## alpha-SnO (#129)
rev-vdW-DF2 results
lattice constant a: 3.844 Å
lattice constant c: 4.870 Å
lab value: a = 3.802, c = 4.836 Å (tetragonal)

## perovskite TbMnO3
r2SCAN+D3 results
remark: 4f moments left out
spin moment of Mn: 3.23 μB
lab value: ordered moment = 3.95 μB (for Mn, the largest moment in an elliptical cycloid, at 12 K, by neutron diffraction, on a powder)

## Na2Be4(B2O5)(BO3)2 (#1)
rev-vdW-DF2 results
lattice constant a: 8.889 Å
lattice constant b: 12.756 Å
lattice constant c: 15.314 Å
cell angle α: 89.98 degrees
cell angle β: 89.99 degrees
cell angle γ: 69.50 degrees

## NaBrO3 (#198)
DFT-PBE results
bulk modulus: 24 GPa
lab value: bulk modulus = 30.8 GPa (298 K, adiabatic)

## corundum-type Mg4Ta2O9 (P-3c1)
rev-vdW-DF2 results
remark: without LO-TO splitting
top optical phonon: 799 cm⁻¹
lab value: highest zone-centre phonon = 823 cm⁻¹ (powder, 84 K, Raman scattering)

## Sr2SnSe5 (strontium tin selenide) (#18)
r2SCANh results
lattice constant a: 12.138 Å
lattice constant b: 16.719 Å
lattice constant c: 8.716 Å
lab value: a = 12.028, b = 16.541, c = 8.611 Å (293 K, diffraction, on the paper's own axes)

## defect chalcopyrite ZnIn2Te4
r2SCAN0 results
calculated least direct gap: 2.63 eV
lab value: smallest direct gap = 1.87 eV (reflectivity)

## FeOCl (#59), at the r2SCAN+U+rVV10 geometry
G0W0@r2SCAN+U results
calculated band gap: 3.4 eV
lab value: band gap = 1.9 eV

## langasite-type Ca3Ga3TaSi2O14
MS2 results
lattice constant a: 8.099 Å
lattice constant c: 4.987 Å
lab value: a = 8.098, c = 4.977 Å (single crystal, 100 K, single-crystal X-ray diffraction)

## PtCu3 intermetallic (#221)
revPBE+D3 results
volume: 12 Å³ per atom

## alpha-Zn2SiO4
LAK results
energy of formation: -2.3 eV per atom
lab value: formation enthalpy = -1636.7 kJ/mol (298 K)

## ZrSnS3 (zirconium tin sulfide) (#62)
BLYP results
remark: it relaxed far from the starting structure; the highest polar mode's
TO phonon at Γ: 304 cm⁻¹

## α-Dy2S3, geometry optimized with r2SCAN
PBE0 results
remark: 4f levels left out
calculated band gap: 2.1 eV
lab value: band gap = 1.77 eV (orthorhombic)

## tetragonal TlInTe2
revTPSS results
calculated least direct gap: 0.59 eV

## VOCl (#59), at the r2SCAN+U+rVV10 geometry
PBEsol with its own U and V results
spin moment of V: 1.53 μB
lab value: ordered moment = 1.3 μB (for V, roughly, at 2 K, by neutron diffraction, on a powder)

## SmAlO3 (samarium aluminum oxide) (#62)
BLYP results
volume: 11 Å³ per atom
lab value: volume = 10.46 Å³/atom (diffraction)

## WTe2 (Pmn21)
optB86b-vdW results
remark: without LO-TO splitting
top optical phonon: 232 cm⁻¹

## Pb (Fm-3m)
optB88-vdW results
bulk modulus: 42 GPa
lab value: bulk modulus = 42 GPa (adiabatic)

## CuF (copper fluoride) (#216)
DFT (LDA) results
lattice constant a: 4.666 Å

## hexagonal WC (P-6m2)
HSE06+D3 results
Debye temperature: 697 K
lab value: Debye temperature = 493 K (hexagonal, calorimetric, computed per mole of metal atoms, not per mole of all atoms, low-temperature specific heat)

## KAg2SbS3 (P-1)
optB88-vdW results
lattice constant a: 6.781 Å
lattice constant b: 9.475 Å
lattice constant c: 10.868 Å
cell angle α: 90.35 degrees
cell angle β: 93.30 degrees
cell angle γ: 90.77 degrees

## Mg10Si3O14(OH)4 (#34)
PBE+D3 results
elastic constant C33: 275 GPa
elastic constant C44: 87.6 GPa
elastic constant C66: 87.2 GPa

## NaCeP2Se6 (P21/c)
DFT (LDA) results
spin moment of Ce: 0.93 μB

## strontium hexaferrite (SrFe12O19)
PBE0 results
calculated band gap: 3.5 eV
lab value: smallest direct gap = 1.7 eV